Simulation summary

- BaGa2Ge2O8 (P2_1/c, monoclinic): DFT-LDA (remark: of the electrons alone, at long wavelengths) index of refraction 1.76, linear birefringence 0.0248
- iron arsenide (Fe2As) (P4/nmm, tetragonal): optB88-vdW E_form 0.0 eV/atom
- DyNiSb (F-43m): optB88-vdW lattice parameter a 6.340 Å; vs experiment: a = 6.298 Å (powder)
- silver molybdenum oxide (Ag2MoO4) (Fd-3m, cubic): LAK E_form -1.5 eV/atom; vs experiment: formation enthalpy = -840.6 kJ/mol (298.15 K)